Computed values

Au3 Ta1 [Pmmn]
functional: DFT (r2SCAN)
cell volume per atom: 17.2 Å³ per atom

Ag2 Cs1 Sb1 [R-3m]
functional: r²SCAN+rVV10
cell volume per atom: 32.7 Å³ per atom

Ac1 As1 O2 Ti1 [Cmcm]
functional: DFT (r2SCAN)
cell volume per atom: 16.9 Å³ per atom

K2CrPuS4 [P2/m]
functional: DFT (r2SCAN)
cell volume per atom: 24.0 Å³ per atom

Ce2UPu3P6 [C2/m]
functional: DFT (r2SCAN)
cell volume per atom: 24.1 Å³ per atom

Ca1 Ge1 Ni1 [I41md]
functional: DFT (r2SCAN)
cell volume per atom: 19.6 Å³ per atom

In1 Pd4 Sn1 Zn2 [P4/mmm]
functional: DFT (r2SCAN)
cell volume per atom: 15.8 Å³ per atom

Cl3 Fr1 Mn1 [P63/mmc]
functional: r²SCAN+U+rVV10
cell volume per atom: 28.6 Å³ per atom

K2 Mn1 O11 U3 [R-3c]
functional: r²SCAN+U
cell volume per atom: 14.7 Å³ per atom
experiment: volume 14.58 Å³/atom (296 K, diffraction)

Fe4 Sc1 W1 [F-43m]
functional: DFT (r2SCAN)
cell volume per atom: 13.5 Å³ per atom

Al1 Ba2 In3 Mg4 [P-4m2]
functional: DFT (r2SCAN)
cell volume per atom: 29.3 Å³ per atom

Nb2Mn3Ir [C2/m]
functional: DFT (r2SCAN)
cell volume per atom: 15.0 Å³ per atom

Cr1 Cu3 O6 [R-3]
functional: DFT (r2SCAN)
cell volume per atom: 9.6 Å³ per atom

Ni1 Pd4 Rh1 [C2/m]
functional: DFT (r2SCAN)
cell volume per atom: 14.2 Å³ per atom

C12H19NO2 [Cc]
functional: r²SCAN+rVV10
cell volume per atom: 7.3 Å³ per atom

ScRhGa5 [P4/mmm]
functional: DFT (r2SCAN)
cell volume per atom: 16.8 Å³ per atom

Ce1 Cl1 Nb1 O4 [C2/m]
functional: DFT (r2SCAN)
cell volume per atom: 18.0 Å³ per atom

Bi3 Mo1 O7 [C2]
functional: r²SCAN+U
cell volume per atom: 14.8 Å³ per atom

Ge1 Pb4 Te5 [I4]
functional: r²SCAN+rVV10
cell volume per atom: 32.9 Å³ per atom

clathrate-I Si
functional: DFT (r2SCAN)
cell volume per atom: 23.0 Å³ per atom
experiment: Si (Fd-3m): volume 20.02 Å³/atom (300 K, diffraction)

Cs3 La1 Np2 Te6 [C2/m]
functional: r²SCAN+rVV10
cell volume per atom: 41.7 Å³ per atom

K2B10O14(OH)4·H2O [P-1]
functional: DFT (r2SCAN)
cell volume per atom: 10.5 Å³ per atom
experiment: volume 10.44 Å³/atom (100 K, diffraction)

SrMg2Pt4Ge4 [I-42m]
functional: DFT (r2SCAN)
cell volume per atom: 19.6 Å³ per atom

ordered Mg0.5Zn0.5Po [I-42d]
functional: r²SCAN+rVV10
cell volume per atom: 33.7 Å³ per atom